Simulation summary

RPA@r2SCAN run on AuLi2Zn (F-43m, cubic) finished: formation energy per atom = -0.39 eV per atom
PBEsol+D3(BJ) run on GaAl2P2As (P3m1, trigonal), [11-20] axis strained uniaxially by +2% finished: computed direct band gap = 1.495 eV
GGA-PBEsol run on CsBi2F7 (Cmmm, orthorhombic), 5 GPa finished: mean atomic volume = 17.9 Å³/atom
GGA-PBEsol run on ScNbO4 (I41/a) finished: formation energy per atom = -3.13 eV per atom
r²SCAN run on NbRu2Al (Fm-3m) (remark: without LO-TO splitting) finished: ω_max(Γ) = 307 1/cm
LDA run on SnGeO3 (R3, rhombohedral) finished: hole conductivity effective mass (directional harmonic mean) = 0.746 m_e, Γ-point frequency of the computational cell's topmost phonon branch = 651.7 1/cm
GGA-PBEsol run on TiO2 (Pna21, orthorhombic), [010] axis strained uniaxially by +2% (remark: without LO-TO splitting) finished: ω_max(Γ) = 994 1/cm; vs experiment: unstrained TiO2 (rutile, P42/mnm): highest zone-centre phonon = 826 cm⁻¹ (Raman)
HSE run on SrAu2Al (R-3m, rhombohedral) (remark: doubtful: it includes the strain energy of another functional's geometry) finished: formation energy per atom = -0.63 eV per atom
HSE run on Nb2Zr2C3 (R3m, rhombohedral) (remark: doubtful: it includes the strain energy of another functional's geometry) finished: formation energy per atom = -0.76 eV per atom
HSE run on PdAuIn2 (P4/mmm) finished: frequency of the lowest Γ-point optical mode (negative values denote imaginary frequencies) = 53.51 1/cm
mBEEF run on ScZrCoZn (P4mm), +4.5% shear strain between [001] and [100] finished: DOS within ~0.2 eV of EF = 0.709 states/eV per atom, avg. Fermi velocity vF = 2.874 10⁵ m/s, spin polarisation in the vicinity of the Fermi level = -1.74 %, largest on-site spin moment = 1.505 Bohr magnetons
HSE run on Ce3SnO8 (Pm-3m) finished: computed band gap Eg = 2.09 eV